Within revPBE, RuCoNi2 (space group F-43m) is found to have a calculated energy gap of 0.00 eV.
Within PBEsol, Ba4OBr6 (space group P6_3mc) (-0.75% strain applied along the [0001] axis) is found to have a calculated energy gap of 4.29 eV.
Within revTPSS, FeTe (iron telluride) (space group P6_3/mmc) (cell parameters taken from MnTe) is found to have a calculated energy gap of 0.00 eV.
Within PBE+D3(BJ), GaS (gallium(II) sulfide) (space group R3m) is found to have a calculated energy gap of 1.51 eV. In the lab, GaS (3-layer polytype, R3m) shows a band gap of 2.53 eV (nanostructure, optical).
InGaP2 (space group P3m1) was studied in PBE, where its calculated energy gap equals 0.68 eV. Experimentally, Ga0.5In0.5P (alloy, F-43m) has a band gap of 1.85 eV (direct).
Within optB88-vdW, Hf2ZrSe4Te2 (space group P3m1) (ε_biax = -1% in the (0001) plane) is found to have a calculated energy gap of 0.00 eV.
Within r2SCAN, TaWNi3Cu (space group R3m) is found to have a calculated energy gap of 0.00 eV.
Within BLYP, AuAgZn2 (space group Fm-3m) (+0.8% biaxial strain in the (001) plane) is found to have a calculated energy gap of 0.00 eV.
2H graphite (carbon) (+3.38% shear, axes [1-100] and [11-20]) was studied in r2SCAN+rVV10, where its calculated energy gap equals 0.00 eV. In experiments on unstrained C (graphite, P63/mmc), the band gap is 0.0 eV (0 K).
Within HSE06, NbPtS2Se2 (space group Imm2) is found to have a calculated energy gap of 0.00 eV.
In2NP (space group P3m1) (under 1.5 GPa pressure) was studied in LDA, where its calculated energy gap equals 0.00 eV.
NaLaHf2O6 (space group I-42m) was studied in HSE06@PBE, where its calculated energy gap equals 6.15 eV.
Li2TaAsO6 (space group R3) was studied in PBEsol, where its calculated energy gap equals 2.83 eV.
Pb2CoReO6 (space group I4/m) was studied in r2SCAN (remark: doubtful), where its calculated energy gap equals 0.00 eV.
GaSb (gallium antimonide) was studied in PBE+D3 (remark: doubtful: the gap is so narrow that the bands may be crossed or inverted), where its calculated energy gap equals 0.07 eV. Experiment gives GaSb (F-43m) a band gap of 0.81 eV (zincblende, 4 K).
Within MS2, AgInBi2 (space group Immm) (ε_biax = -1% in the (001) plane) is found to have a calculated energy gap of 0.00 eV.
Within HSE03, NaLiO8Cl2 (space group Amm2) (ε_biax = +2.4% in the (100) plane) is found to have a calculated energy gap of 7.05 eV.
Sn4ZnSe5 (space group I4/mmm) was studied in LDA, where its calculated energy gap equals 0.00 eV.
Within HSE06, Mg3CdO4 (space group Pm-3m) (-1.5% biaxial strain in (111), no Poisson relaxation) is found to have a calculated energy gap of 2.71 eV.
Ga4Te2SeS (space group P3m1) was studied in LDA, where its calculated energy gap equals 0.21 eV.
GeAs2STe3 (space group Imm2) (under 2 GPa pressure) was studied in LDA, where its calculated energy gap equals 0.00 eV.
Within HSE06@PBE, Rb2BaZnF6 (space group P4/mmm) is found to have a calculated energy gap of 5.94 eV.
Mo4SSe3Te4 (space group P3m1) (-0.8% biaxial strain in the (0001) plane) was studied in PBE+D3(BJ), where its calculated energy gap equals 0.00 eV.
Within GW (G0W0@PBE), Na2LiF3 (space group P-3m1) (ε_biax = -2% in the (0001) plane) is found to have a calculated energy gap of 10.99 eV.